{"compound": "silver(II) fluoride (AgF2)", "space_group": "I4/mcm", "method": "DD-r2SCANH with spin-orbit coupling", "computed bandgap energy [eV]": 0.6, "lab value": "AgF2 (alpha-AgF2, Pbca): band gap 2.2 eV (ceramic, spectroscopic ellipsometry)"}
{"compound": "Li4Mn3H2S6", "space_group": "C2", "method": "DFT (r2SCAN)", "formation energy per atom [eV atom⁻¹]": -1.1}
{"compound": "full-Heusler Ba2AuSb", "system": "start: r²SCAN", "method": "GW (G₀W₀@r2SCAN)", "computed bandgap energy [eV]": 1.2}
{"compound": "CrSiN2", "space_group": "I-42d", "method": "r2SCAN+rVV10", "maximum local magnetic moment [μB]": 2.81, "magnetisation μ0M [T]": 0.00}